Cu2Ge in P63/mmc
functional: r²SCAN
average volume per atom: 13 Å³/atom

Sr3Mg3Hg8 in Immm
functional: r²SCAN
average volume per atom: 26 Å³/atom

Ga3O3(PO4) in R3m
functional: r2SCANh
average volume per atom: 11 Å³/atom
observed: volume 11.06 Å³/atom (293 K, diffraction)

TeSe5 in C2
functional: rev-vdW-DF2
average volume per atom: 26 Å³/atom